First-principles data

Formula  Symmetry  Case  Theory  Remark  Result  observed
Ge2 Pt4 Sr3  C2/m, no. 12  Ba-for-Sr substitution (Ba_{Sr}) (12-fold site), 1 out of 9  DFT (PBEsol)  -  DOS within ~0.4 eV of EF 0.434 states/eV per atom  -
Hf1 S3 Se3 Sn2  -  Pb-for-Sn substitution (Pb_{Sn}) (next to 4 S and 2 Se) in a sheet, Pb doping level: 10%  hybrid DFT (HSE06)  -  E_vac − E_VBM 6.6 eV  -
Ge1 La4 O2 Sn3 Y4  Amm2, no. 38  -  SevenNet-0 (machine-learned potential)  -  bulk elastic modulus 64 GPa  -
Cr1 Ni5 (101̄0) surface  P6̄2m, no. 189  7.4 Å thin film  SevenNet-l3i5 (machine-learned potential)  -  surface energy γ 2.8 J/m2  -
Al3 Ga2 In2 Sb7  P1, no. 1  neutral vacancy on the In sublattice (V_{In}) (site 1 of 2), vs. pure elements, 28 atoms/cell  MACE-MPA-0 (machine-learned potential)  -  E_form 1.5 eV  -
Au1 Co4 Zr1  F4̄3m, no. 216  neutral Co-on-Au antisite (Co_{Au}), vs. pure elements, 24 atoms/cell  DFT (PBEsol)  -  E_form 0.7 eV  -
Co1 Rh3 Sc2 Sn2  Fmmm, no. 69  -  DFT (r2SCAN)  -  bulk elastic modulus 163 GPa  -
Co7 Ti1  Fm3̄m, no. 225  neutral vacancy on the Co sublattice (V_{Co}) (next to 12 Co), 32-atom simulation cell  DFT (r2SCAN)  doubtful  average displacement of first-nearest-neighbor atoms away from the defect site -0.021 Å; maximum host-atom displacement 0.021 Å  -
Au2 Ge2 Sr1  P4/nmm, no. 129  -  DFT (r2SCAN)  -  cell volume per atom 22 Å³ per atom  Au2 Ge2 Sr1 (I4/mmm): volume 21.05 Å³/atom (diffraction)
Ca1 Ge1 Sr1  F4̄3m, no. 216  -  DFT (r2SCAN)  -  a-axis length 7.422 Å  -
Au2 Ba1 Ga2 Hf1 (112̄0) surface  P6̄m2, no. 187  6.7 Å thin film  DFT (r2SCAN)  -  average nearest-neighbor distance 2.726 Å; slab thickness d between the centres of the outermost atoms 5.266 Å; minimum atomic pair distance r_min 2.510 Å  -
Hg3STe2  I-4m2  -  Stillinger-Weber (force field)  -  minimum optical phonon frequency ω_min at the Γ point (imaginary modes negative) 46.05 cm^-1  -